| crystal | space group | system | theory | remark | volume [Å³ per atom] | experiment |
|---|---|---|---|---|---|---|
| ZrMo2Se8 | P-3m1, no. 164 | - | PET-OMAD-S+D3(BJ) (machine-learned potential) | doubtful: it relaxed to a cell whose proportions differ from the given one's by over 8% | 25.7 | - |
| SnGe2SeTe2 | Immm, no. 71 | - | DFT-PBEsol | - | 25.9 | - |
| dinickel germanide | P63/mmc, no. 194 | uniaxially strained by -0.8% along [11-20] | DFT-r2SCAN | - | 11.5 | - |
| Nb2Fe7 | Fmmm, no. 69 | - | DFT-PBEsol | - | 12.1 | - |
| BaTeF6 | C2/m, no. 12 | - | DFT-PBEsol | - | 25.6 | BaTeF6 (Fdd2): volume = 16.11 Å³/atom (diffraction) |
| silane | I-43m, no. 217 | - | r2SCAN+rVV10 | - | 12.8 | - |
| PtCo2Cu2Al5 | C2/m, no. 12 | - | DFT-r2SCAN | - | 13.5 | - |
| Ir2NiCu2Al5 | Cm | - | DFT-r2SCAN | - | 14.2 | - |
| CaZnV2O7 | C2, no. 5 | - | DFT-r2SCAN | - | 13.1 | - |
| NpC6 | P4/mmm, no. 123 | - | DFT (LDA) | not the ground state | 8.7 | - |
| indium(III) sulfide | Cc, no. 9 | - | DFT-HSE06 | - | 26.8 | In2S3 (R-3c): volume = 21.83 Å³/atom (diffraction) |
| NiTa2Cl12 | P-1, no. 2 | uniaxially strained by -1.2% along [100] | rVV10 | - | 23.6 | - |
| Hg5S2SeTe2 | C2/m, no. 12 | - | DFT-r2SCAN | - | 24.8 | - |
| orthorhombic lanthanum titanium trioxide | - | - | MACE-MPA-0 (machine-learned potential) | - | 12.5 | volume = 12.52 Å³/atom (diffraction) |
| FeIr2Ge | Fm-3m, no. 225 | - | PET-OMat-S (machine-learned potential) | - | 14.0 | - |
| TlInB2O6 | R-3, no. 148 | - | DFT-PBEsol | - | 11.0 | - |